DFT results

Mg3Sc4Rh in P4/mmm was studied in BEEF-vdW (remark: doubtful), where its magnetic moment equals 0.00 μ_B/atom. Within PBE0-1/3, YLiS2 in R-3m, No. 166 is found to have a calculated electronic band gap of 4.19 eV. ErMn2Si2 in I4/mmm was studied in MACE-MPA-0 (machine-learned potential), where its mean atomic volume equals 15.6 Å^3/atom. Ga2ZnGeN4 in Pmm2, No. 25 (at the lattice parameters of ZnGa2SnN4) was studied in r2SCAN, where its nearest-neighbor distance averaged over all atoms equals 1.921 angstrom and its mean distance between the germanium site and the 4 closest atoms equals 1.932 angstrom. AlAgRu4Mo2 in R-3m, No. 166 was studied in PBEsol, where its electronic density of states near the Fermi level (within about 0.2 eV) equals 0.347 states/eV per atom. InZrSc in I4mm, No. 107 was studied in r2SCAN, where its Debye temperature (elastic) equals 300.9 K. ZnPd2MgCa in I-4m2, No. 119 was studied in HSE06, where its calculated electronic band gap equals 0.00 eV. Ti2LaKO6 in C2/m, No. 12 was studied in r2SCAN (remark: doubtful), where its electron effective mass m* equals 1.64 m_0. Within PBEsol, VAg2BaS4 in I222, No. 23 is found to have an electronic density of states near the Fermi level (within about 0.4 eV) of 0.331 states/eV per atom, a spin polarization near the Fermi level of 86.63 %, a Hill-averaged shear modulus G_H of 12.76 GPa, an E_VRH of 35.06 GPa, a largest atomic spin magnetic moment of 0.907 Bohr magnetons and a Hill-averaged Poisson ratio of 0.374. ordered In0.5Al0.5P0.5Sb0.5 in R3m, No. 160 was studied in HISS, where its calculated E_g (direct) equals 0.705 eV. ZrTi3Cu4 in P4mm (on the lattice of ZrTi3Au4) was studied in r2SCAN, where its nearest-neighbor distance averaged over all atoms equals 2.765 angstrom and its mean distance between the copper site and the 14 closest atoms equals 2.996 angstrom. ordered Ga0.25Al0.75N in Cm, No. 8 was studied in PBEsol, where its mean atomic volume equals 10.7 Å^3/atom. Within PBEsol, Si5C3 in R3m, No. 160 (+2% [0001] uniaxial strain) is found to have a mean atomic volume of 12.2 Å^3/atom. Rb2K2BeP2 in R-3m was studied in SCAN, where its electron effective mass m* equals 0.32 m_0. Within r2SCAN, Al2AuAgSe4 in I-4, No. 82 is found to have a heat of formation of -0.65 eV/atom. Within HSE06, GaMn2B6 in R-3m, No. 166 (remark: without LO-TO splitting) is found to have an ω_max(Γ) of 878 1/cm. Zr2In in I4/mmm was studied in r2SCAN, where its resistivity–mean free path product in the basal plane equals 9.279 10⁻¹⁶ Ω m² and its ρλ figure of merit for c-axis transport equals 16.01 10⁻¹⁶ Ω m². Within GFN1-xTB (tight binding), Ti2Ge5C7 in R3m (+2.4% biaxial strain in the (0001) plane) is found to have a calculated electronic band gap of 1.04 eV. ordered Mg0.5Cd0.25Zn0.25O in I-42m, No. 121 was studied in HSE06, where its calculated E_g (direct) equals 2.989 eV. GaCo3Sc2 in R-3m, No. 166 was studied in HSE03, where its calculated electronic band gap equals 0.00 eV. Within HISS+SOC, ZnTiMg in P4/nmm, No. 129 is found to have an electronic density of states near the Fermi level (within about 0.2 eV) of 0.427 states/eV per atom. ordered BaSe0.5Te0.5 in R-3m, No. 166 was studied in WC, where its calculated electronic band gap equals 1.46 eV. Sn3In3Sr2BaH3 in R3, No. 146 was studied in PBEsol+D3(BJ), where its mean atomic volume equals 23.1 Å^3/atom. MgAgPdPt in Pmmm, No. 47 was studied in PBEsol, where its incompressibility equals 150 GPa. PbMgC4N4S4 in I-4, No. 82 (at the lattice parameters of MgHgC4N4S4) was studied in r2SCAN (remark: without LO-TO splitting), where its ω_max(Γ) equals 2196 1/cm. Within PBEsol, MoBa3O6 in C2/m, No. 12 (under biaxial strain of +1.5% in the (001) plane, other dimensions fixed) is found to have an E_strain of 4.591 meV per atom and an average in-plane normal stress (+ tensile, − compressive) of 2.886 GPa. Within PBEsol, In2Al3As4Bi in R3m, No. 160 is found to have a softest optical mode frequency at q = 0 (negative if unstable) of 27.91 1/cm, an orientation-averaged phonon thermal conductivity at 300 K of 7.890 W/m·K, a κ_ph(300 K) perpendicular to the c axis of 9.858 W/m·K and an average lattice thermal conductivity of the isotopically pure crystal at 300 K of 7.894 W/m·K. Measurements on TiRu (Pm-3m) find a volume of 14.47 Å³/atom (diffraction). TiRu in R-3m, No. 166 was studied in PBEsol, where its mean atomic volume equals 14.1 Å^3/atom. AuLiGe2 in P-6m2, No. 187 was studied in HSEsol (remark: doubtful: the gap is so narrow that the bands may be crossed or inverted), where its calculated E_g (direct) equals 0.719 eV. Hg2ZnSeTe2 in Imm2 (-3.6% uniaxial strain along [100], other dimensions held) was studied in CAM-B3LYP, where its E_strain equals 10.80 meV per atom and its tension-positive uniaxial stress equals -3.156 GPa. Within HISS, ZnCdSi2P3As in P1 is found to have a calculated electronic band gap of 2.29 eV. ordered Zn0.5Cd0.25Hg0.25S0.75Se0.25 in Amm2, No. 38 was studied in PBEsol, where its hole effective mass (harmonic mean over directions) equals 0.202 m_0, its Hill-averaged shear modulus G_H equals 22.93 GPa, its E_VRH equals 61.63 GPa, its highest phonon frequency at q = 0 for the cell used in the calculation equals 299.8 1/cm, its enthalpy of mixing ΔH_mix from the Amm2 end members Cd3HgS3Se and Zn3HgS3Se equals 8.787 meV per atom and its Hill-averaged Poisson ratio equals 0.344.